crystal; space group; system; theory; remark; result; observed
C2 Hf1 Si1; #156; -1.6% isotropic strain within the (0001) plane; revPBE; -; "hole effective mass mh* harmonically averaged over directions 0.543 m_e; strain energy 5.622 meV per atom; direction-averaged in-plane stress σip (positive for tension) -4.204 GPa"; -
CsSrCl3; Pm-3m; on the lattice of CsCdCl3; r2SCAN; doubtful; hole effective mass mh* harmonically averaged over directions 1.629 m_e; -
V; Im-3m; -; LDA; -; cell volume per atom 12.5 Å3/atom; volume = 13.78 Å³/atom (diffraction)
Lu1 Na3 S6 Y2; #12; -; LDA; -; cell volume per atom 20.9 Å3/atom; -
argutite (germanium dioxide); -; +0.5% isotropic strain within the (001) plane; r2SCAN; -; calculated band gap Eg 2.22 eV; unstrained GeO2 (rutile, P42/mnm): band gap = 4.6 eV (single crystal, spectroscopic ellipsometry)
niobium; -; -; PW91; -; "DOS within ~0.2 eV of EF 1.536 states/eV per atom; mean Fermi velocity ⟨vF⟩ 5.558 10⁵ m/s"; -
Mo2ZrTiN4; P4mm; -; PBEsol; -; ΔEf -1.07 eV/atom; -
rock-salt BaSe; Fm-3m; -; HSE06@PBE; -; calculated lowest direct band-gap energy E_dir 2.948 eV; smallest direct gap = 3.66 eV (NaCl type, single crystal, 2 K, direct gap at X point)